Computed values

| crystal | space group | case | theory | result |
|---|---|---|---|---|
| Ca2MgO3 | P-3m1 | Cs on Ca's site | r2SCAN, against HSE06's band edges | acceptor energy level EA measured from the top of the valence band 1.58 eV; energy separation between the deepest defect level and the nearest band edge 1.58 eV |
| Sr4Al6O12Te sodalite | - | - | an estimate of Ce³⁺'s light (PBEsol ΔSCF and a learned potential's force constants) | estimated ΔE_Stokes(Ce³⁺) 0.08 eV; est. emission FWHM per band (Ce³⁺ doublet, 300 K) 116 meV |
| orthorhombic Ti3Sn7O20 | #65 | neutral oxygen vacancy, under oxygen-rich conditions | r²SCAN | energy of formation 4.37 eV |
| triclinic Li3V5O10 | #2 | (11-2) face | r2SCAN+U | adsorption energy of atomic hydrogen on a surface anion -0.43 eV |